DFT-LDA predicts that Li2C3 (space group C2/m) (fixed Li2N3 cell) has a D(E) averaged from about 0.2 eV below to about 0.2 eV above EF of 0.193 states/eV per atom. As measured, Mo (Im-3m) has a shear modulus of 122 GPa (bcc), a Young's modulus of 330 GPa (annealed), a C11 of 463 GPa (bcc) and a C12 of 176 GPa (single crystal, 293 K, ultrasonic). AM05 predicts that Mo (space group Im-3m) has a D(E) averaged from about 0.2 eV below to about 0.2 eV above EF of 0.612 states/eV per atom, a ⟨vF⟩ of 7.968 10⁵ m/s, an isotropic shear modulus μ (Hill approximation) of 128.5 GPa, an aggregate Young's modulus Y (VRH) of 334.8 GPa, a C11 of 498.6 GPa and a C12 of 175.5 GPa. DFT-LDA gives TaPbSe2 (space group P-6m2) a D(E) averaged from about 0.2 eV below to about 0.2 eV above EF of 0.402 states/eV per atom and a ⟨vF⟩ of 5.149 10⁵ m/s. DFT (PBE) gives Na2ReMoO6 (space group R-3) a D(E) averaged from about 0.2 eV below to about 0.2 eV above EF of 0.275 states/eV per atom. In experiments on HfN (Fm-3m), the shear modulus is 202 GPa (cubic), the Young's modulus is 464 GPa (NaCl type), the C11 is 679 GPa (295 K, neutron scattering) and the C12 is 119 GPa (295 K, neutron scattering). DFT-LDA predicts that rock-salt HfN has a D(E) averaged from about 0.2 eV below to about 0.2 eV above EF of 0.295 states/eV per atom, a ⟨vF⟩ of 11.16 10⁵ m/s, an isotropic shear modulus μ (Hill approximation) of 177.8 GPa, an aggregate Young's modulus Y (VRH) of 447.6 GPa, a C11 of 691.4 GPa and a C12 of 118.4 GPa. revPBE predicts that AgInSn (space group Cm) has a D(E) averaged from about 0.2 eV below to about 0.2 eV above EF of 0.431 states/eV per atom. rSCAN predicts that Ga3AlN3Sb (space group Pmm2) has a D(E) averaged from about 0.2 eV below to about 0.2 eV above EF of 0.163 states/eV per atom. r2SCAN meta-GGA gives ZrHg3 (space group Pm-3m) a D(E) averaged from about 0.2 eV below to about 0.2 eV above EF of 0.829 states/eV per atom and a ⟨vF⟩ of 3.974 10⁵ m/s. SCAN predicts that PdNi3Ge2Si2 (space group Pm) (remark: doubtful) has a D(E) averaged from about 0.2 eV below to about 0.2 eV above EF of 0.281 states/eV per atom. DFT (PBE) gives BaCaZrNbO6 (space group F-43m) (fixed BaSrZrNbO6 cell) a D(E) averaged from about 0.2 eV below to about 0.2 eV above EF of 0.206 states/eV per atom. DFT (PBE) predicts that CaZn5 (space group P6/mmm) has a D(E) averaged from about 0.2 eV below to about 0.2 eV above EF of 0.358 states/eV per atom. WC gives Ir a D(E) averaged from about 0.2 eV below to about 0.2 eV above EF of 0.917 states/eV per atom and a ⟨vF⟩ of 7.899 10⁵ m/s. DFT (PBE) gives TiTaRu2 (space group P2/m) (on the lattice of TiTaAl2) a D(E) averaged from about 0.2 eV below to about 0.2 eV above EF of 1.139 states/eV per atom and a ⟨vF⟩ of 2.983 10⁵ m/s. DFT (PBE) gives AuAgSn8 (space group C222) (+0.75% (001) biaxial strain) (remark: doubtful) a D(E) averaged from about 0.2 eV below to about 0.2 eV above EF of 0.461 states/eV per atom. r2SCAN meta-GGA gives an isolated sheet of CrSe2 a D(E) averaged from about 0.2 eV below to about 0.2 eV above EF of 0.593 states/eV per atom, a near-EF spin polarization of 73.65 % and a maximum site-projected spin moment of 2.649 μ_B. DFT-LDA gives RuTi (space group Pm-3m) (on the lattice of RuAl) a D(E) averaged from about 0.2 eV below to about 0.2 eV above EF of 0.260 states/eV per atom and a ⟨vF⟩ of 7.663 10⁵ m/s. optB88-vdW gives Ta3Hf2C5 (space group I4/mmm) (fixed Ta3Ti2C5 cell) a D(E) averaged from about 0.2 eV below to about 0.2 eV above EF of 0.261 states/eV per atom. Experimentally, Ag (Fm-3m) has a shear modulus of 28 GPa (fcc), a Young's modulus of 76 GPa (fcc, 293 K), a C11 of 122 GPa (fcc) and a C12 of 90 GPa (fcc, single crystal). optB88-vdW predicts that Ag has a D(E) averaged from about 0.2 eV below to about 0.2 eV above EF of 0.273 states/eV per atom, a ⟨vF⟩ of 14.13 10⁵ m/s, an isotropic shear modulus μ (Hill approximation) of 26.18 GPa, an aggregate Young's modulus Y (VRH) of 71.64 GPa, a C11 of 109.0 GPa and a C12 of 81.50 GPa. WC gives VO2 (space group I41/amd) a D(E) averaged from about 0.2 eV below to about 0.2 eV above EF of 0.657 states/eV per atom, a near-EF spin polarization of 99.26 % and a maximum site-projected spin moment of 1.065 μ_B. In the lab, Cu (Fm-3m) shows a shear modulus of 48 GPa (bulk), a Young's modulus of 117 GPa (bulk material), a C11 of 168 GPa (single crystal, 300 K) and a C12 of 121.4 GPa (cubic, single crystal, 298 K). DFT-LDA predicts that Cu has a D(E) averaged from about 0.2 eV below to about 0.2 eV above EF of 0.286 states/eV per atom, a ⟨vF⟩ of 11.29 10⁵ m/s, an isotropic shear modulus μ (Hill approximation) of 61.17 GPa, an aggregate Young's modulus Y (VRH) of 164.8 GPa, a C11 of 221.8 GPa and a C12 of 159.0 GPa. As measured, K (Im-3m) has a shear modulus of 1.3 GPa (bcc), a Young's modulus of 3.5 GPa, a C11 of 3.7 GPa (300 K) and a C12 of 3.14 GPa (A2, single crystal, 298 K, adiabatic). optB88-vdW predicts that K (space group Im-3m) has a D(E) averaged from about 0.2 eV below to about 0.2 eV above EF of 0.660 states/eV per atom, a ⟨vF⟩ of 8.884 10⁵ m/s, an isotropic shear modulus μ (Hill approximation) of 2.84 GPa, an aggregate Young's modulus Y (VRH) of 7.48 GPa, a C11 of 9.01 GPa and a C12 of 5.65 GPa. r2SCAN meta-GGA gives MnFe3 (space group Cmmm) (remark: doubtful) a D(E) averaged from about 0.2 eV below to about 0.2 eV above EF of 1.654 states/eV per atom and a ⟨vF⟩ of 2.894 10⁵ m/s. DFT (PBEsol) gives VW (space group Cmmm) (-4.5% equibiaxial strain in (001), other strain components zero) a D(E) averaged from about 0.2 eV below to about 0.2 eV above EF of 0.778 states/eV per atom and a ⟨vF⟩ of 5.655 10⁵ m/s. DFT (PBEsol) gives TiInN2 (space group C2/m) (+1% uniaxial strain along [010], other dimensions held) a D(E) averaged from about 0.2 eV below to about 0.2 eV above EF of 0.424 states/eV per atom.